BCuS2 (I-42d, No. 122)
functional: a learned potential, quasi-harmonic to first order, on a structure that the potential relaxed and DFT didn't
mean linear thermal expansion at 300 K by a learned potential: 7.9 10⁻⁶/K
mean linear thermal expansion from 300 to 1000 K by a learned potential: 9.4 10⁻⁶/K
mean Grüneisen parameter at 300 K by a learned potential: 1.245
thermal pressure coefficient at 300 K by a learned potential: 2.82 MPa/K
thermal expansion along a at 300 K by a learned potential: 12.8 10⁻⁶/K
thermal expansion along b at 300 K by a learned potential: 12.8 10⁻⁶/K

B6Cr2V3 (Cmmm, No. 65)
functional: a learned potential, quasi-harmonic to first order, on a structure that the potential relaxed and DFT didn't
mean linear thermal expansion at 300 K by a learned potential: 5.6 10⁻⁶/K
mean linear thermal expansion from 300 to 1000 K by a learned potential: 7.3 10⁻⁶/K
mean Grüneisen parameter at 300 K by a learned potential: 1.45
thermal pressure coefficient at 300 K by a learned potential: 4.60 MPa/K
thermal expansion along a at 300 K by a learned potential: 4.6 10⁻⁶/K
thermal expansion along b at 300 K by a learned potential: 4.2 10⁻⁶/K

LaMg3Ga2 (C2/m)
functional: a learned potential, quasi-harmonic to first order, on a structure that the potential relaxed and DFT didn't
mean linear thermal expansion at 300 K by a learned potential: 15.1 10⁻⁶/K
mean linear thermal expansion from 300 to 1000 K by a learned potential: 15.7 10⁻⁶/K
mean Grüneisen parameter at 300 K by a learned potential: 1.41
thermal pressure coefficient at 300 K by a learned potential: 2.41 MPa/K

LaSc3Se8Zr (R-3m, No. 166)
functional: a learned potential, quasi-harmonic to first order, on a structure that the potential relaxed and DFT didn't
mean linear thermal expansion at 300 K by a learned potential: 8.0 10⁻⁶/K
mean linear thermal expansion from 300 to 1000 K by a learned potential: 8.4 10⁻⁶/K
mean Grüneisen parameter at 300 K by a learned potential: 0.799
thermal pressure coefficient at 300 K by a learned potential: 1.16 MPa/K
thermal expansion along a at 300 K by a learned potential: 9.3 10⁻⁶/K
thermal expansion along b at 300 K by a learned potential: 9.3 10⁻⁶/K

NbO (Pm-3m)
functional: a learned potential, quasi-harmonic to first order, on a structure that the potential relaxed and DFT didn't
mean linear thermal expansion at 300 K by a learned potential: 4.8 10⁻⁶/K
mean linear thermal expansion from 300 to 1000 K by a learned potential: 5.8 10⁻⁶/K
mean Grüneisen parameter at 300 K by a learned potential: 1.42
thermal pressure coefficient at 300 K by a learned potential: 3.75 MPa/K
thermal expansion along a at 300 K by a learned potential: 4.8 10⁻⁶/K
thermal expansion along b at 300 K by a learned potential: 4.8 10⁻⁶/K
experiment: linear thermal expansion coefficient 4.8 10⁻⁶/K (295 to 1123 K, quoted in a table)

NdO3V (P2_1/m, No. 11)
functional: a learned potential, quasi-harmonic to first order, on a structure that the potential relaxed and DFT didn't
mean linear thermal expansion at 300 K by a learned potential: 5.9 10⁻⁶/K
mean linear thermal expansion from 300 to 1000 K by a learned potential: 7.1 10⁻⁶/K
mean Grüneisen parameter at 300 K by a learned potential: 1.20
thermal pressure coefficient at 300 K by a learned potential: 3.37 MPa/K

Ga9Rh2Sc3 (Immm, No. 71)
functional: a learned potential, quasi-harmonic to first order, on a structure that the potential relaxed and DFT didn't
mean linear thermal expansion at 300 K by a learned potential: 12.4 10⁻⁶/K
mean linear thermal expansion from 300 to 1000 K by a learned potential: 12.9 10⁻⁶/K
mean Grüneisen parameter at 300 K by a learned potential: 1.71
thermal pressure coefficient at 300 K by a learned potential: 4.08 MPa/K
thermal expansion along a at 300 K by a learned potential: 13.0 10⁻⁶/K
thermal expansion along b at 300 K by a learned potential: 10.5 10⁻⁶/K

CrGeO4 (I4_1md, No. 109)
functional: a learned potential, quasi-harmonic to first order, on a structure that the potential relaxed and DFT didn't
mean linear thermal expansion at 300 K by a learned potential: 5.2 10⁻⁶/K
mean linear thermal expansion from 300 to 1000 K by a learned potential: 7.0 10⁻⁶/K
mean Grüneisen parameter at 300 K by a learned potential: 1.31
thermal pressure coefficient at 300 K by a learned potential: 4.06 MPa/K
thermal expansion along a at 300 K by a learned potential: 7.0 10⁻⁶/K
thermal expansion along b at 300 K by a learned potential: 7.0 10⁻⁶/K